First-principles data

[HSE06] ErAlWO₆ (erbium aluminum tungsten oxide) (P312) (remark: 4f levels left out): theoretical smallest direct gap = 4.92 eV
[HSE06] rhombohedral stannous telluride: theoretical smallest direct gap = 0.32 eV; vs observed: SnTe (NaCl type, Fm-3m): band gap = 0.18 eV (300 K)
[HSE06] B₃BeC₂K (P2₁2₁2₁): theoretical smallest direct gap = 1.62 eV
[r2SCAN] trisodium niobate (I4̄2m): theoretical smallest direct gap = 4.76 eV
[r2SCAN] ClEu₂H₃ (P3̄m1): theoretical smallest direct gap = 0.48 eV
[HSE06] Ba₂PdZrO₆ (barium palladium zirconium oxide) (Fm3̄m): theoretical smallest direct gap = 2.81 eV
[HSE06] alpha-gallium(III) fluoride: theoretical smallest direct gap = 7.77 eV; vs observed: band gap = 9.8 eV
[HSE06] silicon(IV) selenide (Pna2₁): theoretical smallest direct gap = 3.16 eV
[HSE06] RaLaAgCl₆ (radium lanthanum silver chloride) (P6̄): theoretical smallest direct gap = 5.26 eV
[HSE06] CsZnP (cesium zinc phosphide) (P6̄m2): theoretical smallest direct gap = 1.57 eV
[HSE06] Rb₇Au₃W₂O₈ (rubidium gold tungsten oxide) (P4̄2m): theoretical smallest direct gap = 0.27 eV
[HSE06+D3] YCuTe2 (P3m1): theoretical smallest direct gap = 2.10 eV, ρ_calc = 6.31 g cm⁻³, energy relative to the most stable decomposition products = 35 meV atom⁻¹
[HSE06] ZnV2O6 (P-1): theoretical smallest direct gap = 3.86 eV; vs observed: ZnV2O6 (C2/m): smallest direct gap = 2.6 eV (powder, diffuse reflectance)
[r2SCAN] Ag₃B₂O₁₂Ta₃ (P6̄2m): theoretical smallest direct gap = 2.95 eV
[HSE06] ZnBe2Cl6 (Ccce): theoretical smallest direct gap = 6.37 eV
[r2SCAN] LiMnS₂ (lithium manganese sulfide) (P2₁/c): theoretical smallest direct gap = 0.75 eV